Simulation summary

[HSE06] TaBiSn2O6 in #146, Zr-for-Ta substitution, 1 out of 4: theoretical maximum gap around the Fermi energy = 2.695 eV, theoretical energy of the lowest unoccupied state relative to the highest occupied state = 0.000 eV
[LDA] SnCdCu2SSe3 in #8: theoretical maximum gap around the Fermi energy = 0.330 eV, theoretical energy of the lowest unoccupied state relative to the highest occupied state = 0.038 eV
[HSE06] rock-salt ScN in #225, Nb-for-Sc substitution, 1 out of 16: theoretical maximum gap around the Fermi energy = 0.659 eV, theoretical energy of the lowest unoccupied state relative to the highest occupied state = 0.000 eV [experiment: undoped ScN (Fm-3m): band gap 0.9 eV]
[HSE06] Sc4GaAl3N8 in Cm: theoretical maximum gap around the Fermi energy = 3.835 eV, theoretical energy of the lowest unoccupied state relative to the highest occupied state = 3.835 eV
[r2SCAN50] CdIn2S2Se2 in C2, Te substituting for S, 1 in 10: theoretical maximum gap around the Fermi energy = 4.424 eV, theoretical energy of the lowest unoccupied state relative to the highest occupied state = 4.424 eV [experiment: undoped CdIn2S2Se2 (phase not stated): band gap 1.95 eV (298 K)]
[RS-DDH] TlPbBr3 in Cmcm, Se substituting for Br (2-fold site), 1 in 18 (remark: doubtful): theoretical maximum gap around the Fermi energy = 1.998 eV
[HSE06] ordered Cd0.25Hg0.5Zn0.25Te in #115, neutral Cd-on-Zn antisite defect, supercell size: 32 atoms: theoretical maximum gap around the Fermi energy = 0.771 eV, theoretical energy of the lowest unoccupied state relative to the highest occupied state = 0.771 eV
[TASK] NbOBrI2 in C2/m, Zr substituting for Nb, 1 in 6: theoretical maximum gap around the Fermi energy = 1.151 eV, theoretical energy of the lowest unoccupied state relative to the highest occupied state = 0.000 eV
[HSE06] Rb2PdO2 in Cmc21, Ba substituting for Rb (4-fold site), 1 in 12: theoretical maximum gap around the Fermi energy = 1.460 eV, theoretical energy of the lowest unoccupied state relative to the highest occupied state = 1.010 eV, net spin magnetization integrated over the cell = 1 Bohr magnetons, largest atomic spin magnetic moment = 0.388 Bohr magnetons
[HSE06] BaZrGeO5 in C2/c, Bi substituting for Ge, 1 in 4: theoretical maximum gap around the Fermi energy = 2.474 eV, theoretical energy of the lowest unoccupied state relative to the highest occupied state = 1.363 eV, net spin magnetization integrated over the cell = 1 Bohr magnetons, largest atomic spin magnetic moment = 0.241 Bohr magnetons
[LDA] BeP2 in #15, Li-for-P substitution (site 4 of 5), 1 out of 32: theoretical maximum gap around the Fermi energy = 0.324 eV, theoretical energy of the lowest unoccupied state relative to the highest occupied state = 0.324 eV
[HSE06] SrAgCrSe3 in P21/m: theoretical maximum gap around the Fermi energy = 0.932 eV, theoretical energy of the lowest unoccupied state relative to the highest occupied state = 0.932 eV, largest atomic spin magnetic moment = 3.224 Bohr magnetons
[HSE06] alpha-Bi8K2Se13, Sb-for-Se substitution (site 4 of 7), 1 out of 26: theoretical maximum gap around the Fermi energy = 0.661 eV, theoretical energy of the lowest unoccupied state relative to the highest occupied state = 0.000 eV [experiment: undoped Bi8K2Se13 (β, P21/m): band gap 0.59 eV (298 K)]
[r2SCAN+rVV10] ordered In0.5Ga0.5P0.25As0.75 in #1, Mg-for-In substitution (site 1 of 4), 1 out of 8: theoretical maximum gap around the Fermi energy = 0.643 eV, theoretical energy of the lowest unoccupied state relative to the highest occupied state = 0.000 eV
[PBEsol0] InAlPAs in R3m: theoretical maximum gap around the Fermi energy = 2.140 eV, theoretical energy of the lowest unoccupied state relative to the highest occupied state = 2.140 eV
[PBEsol0] Ag2CuPSe4 in I-4, As substituting for P, 1 in 5: theoretical maximum gap around the Fermi energy = 1.759 eV, theoretical energy of the lowest unoccupied state relative to the highest occupied state = 1.759 eV
[HSEsol] ordered GaAs0.125Sb0.875 in #3: theoretical maximum gap around the Fermi energy = 0.689 eV, theoretical energy of the lowest unoccupied state relative to the highest occupied state = 0.689 eV
[r2SCAN+rVV10] Mn2Ca2O2SSe in #1, Cu-for-Mn substitution (9-fold site), 1 out of 8: theoretical maximum gap around the Fermi energy = 1.942 eV, theoretical energy of the lowest unoccupied state relative to the highest occupied state = 0.282 eV
[HSE06] B20 RuGe: theoretical maximum gap around the Fermi energy = 0.644 eV, theoretical energy of the lowest unoccupied state relative to the highest occupied state = 0.644 eV [experiment: band gap 0.15 eV (B20 cubic, ceramic, electrical resistivity)]
[LDA] Si7CGe6 in R3, B substituting for Si (site 3 of 3), 1 in 14: theoretical maximum gap around the Fermi energy = 0.470 eV, theoretical energy of the lowest unoccupied state relative to the highest occupied state = 0.000 eV
[HSE06] Mg2PN3 in #36, Ni-for-P substitution, 1 out of 6: theoretical maximum gap around the Fermi energy = 2.707 eV, theoretical energy of the lowest unoccupied state relative to the highest occupied state = 1.281 eV, net spin magnetization integrated over the cell = 1 Bohr magnetons, largest atomic spin magnetic moment = 0.710 Bohr magnetons [experiment: undoped Mg2PN3 (Cmc21): band gap 5.3 eV (powder, N K-edge X-ray emission and absorption spectroscopy)]
[LC-ωPBE+SOC] In2HgCu2S5 in #1: theoretical maximum gap around the Fermi energy = 5.570 eV, theoretical energy of the lowest unoccupied state relative to the highest occupied state = 5.570 eV
[HSE06] MgHg4Te5 in Cm, neutral Mg interstitial, 30-atom cell: theoretical maximum gap around the Fermi energy = 0.511 eV, theoretical energy of the lowest unoccupied state relative to the highest occupied state = 0.000 eV
[HSE06] NiO2, Cl-for-O substitution in a sheet, 1 out of 24 (remark: doubtful: differences from other cells or methods may come from unequal k-meshes, smearings or other settings): theoretical maximum gap around the Fermi energy = 1.428 eV, theoretical energy of the lowest unoccupied state relative to the highest occupied state = 1.428 eV, largest atomic spin magnetic moment = 0.807 Bohr magnetons